Crystal	Symmetry	Method	Compression modulus [GPa]	experimental value
Ca2SbPtN2	Pmmm	GGA-PBEsol	88	-
Cs$_{2}$SrZn$_{2}$Se$_{2}$S$_{2}$	C2/m, #12	GGA-PBEsol	28	-
TaTiRu$_{4}$Rh$_{2}$	P4/mmm, #123	PET-OMat-S (machine-learned potential)	246	-
LaIn$_{3}$Cu$_{4}$O$_{8}$	R-3m, #166	PET-OMAD-S (machine-learned potential)	117	-
Nb$_{4}$Ir	I4/m, #87	PET-OMat-S (machine-learned potential)	202	-
A15 Cr3Pt	Pm-3n	PET-OMAD-S (machine-learned potential)	261	-
Rb$_{2}$ICl	Amm2, #38	HSEsol	12	-
Ti2ZnSb3	P-4m2	PET-OMAD-S (machine-learned potential)	97	-
Zr2V2CN3	Cmmm	GGA-PBEsol	263	-
BiSO	I4/mmm, #139	GGA-PBEsol	80	-
AgInGeTe$_{2}$S$_{2}$	C2, #5	PET-OMat-S (machine-learned potential)	24	-
HfTiC$_{2}$	Pmmn, #59	HSE	257	-
Nb$_{3}$Ag$_{2}$	I4/mmm, #139	MACE-MPA-0 (machine-learned potential)	127	-
La$_{2}$W$_{4}$Pb$_{3}$SiC$_{2}$	I4mm, #107	GGA-PBEsol	124	-
Cd$_{4}$ZnSTe$_{4}$	R3m, #160	PET-OMAD-S (machine-learned potential)	44	-
Pd$_{3}$Pt$_{5}$Ag	Imm2, #44	SevenNet-l3i5 (machine-learned potential)	196	-
BaSrC$_{4}$	P-1, #2	PET-OMat-S (machine-learned potential)	40	-
MnVCo$_{6}$Ga$_{4}$	C2/m, #12	MACE-MPA-0 (machine-learned potential)	178	-
Ti2MoAl	P4/mmm	GGA-PBEsol	146	-
tetragonal Mg2BeHgTe4	P-42m	HSE	43	-
Mg$_{4}$ZnS$_{3}$Se$_{2}$	R3m, #160	PET-OMAD-S (machine-learned potential)	55	-
TiPO4	Cmcm	GGA-PBEsol	121	bulk modulus 72 GPa (single crystal, room-temperature X-ray diffraction under pressure)
RhCuAl$_{2}$	P4/mmm, #123	HSE03	167	-
CsCo2P2	I4/mmm	PET-OMat-S (machine-learned potential)	51	-
Ta4CuAu2	Cmmm	EAM (force field)	164	-
trigonal ordered CdS0.25Se0.25Te0.5	P3m1, trigonal	MACE-MPA-0 (machine-learned potential)	38	-
Mo$_{2}$SiGe	Amm2, #38	GGA-PBEsol	209	-
YCuTe$_{2}$O$_{8}$	P-1, #2	r²SCAN	93	-
In$_{2}$BiSbS$_{4}$	P2/m, #10	PET-OMAD-S (machine-learned potential)	50	-
MoCo4Al3	P4/mmm	SevenNet-0 (machine-learned potential)	199	-
CaAlAg$_{4}$	F-43m, #216	GGA-PBEsol	85	-
Ti$_{2}$CuC	P6$_{3}$/mmc, #194	SevenNet-l3i5 (machine-learned potential)	131	-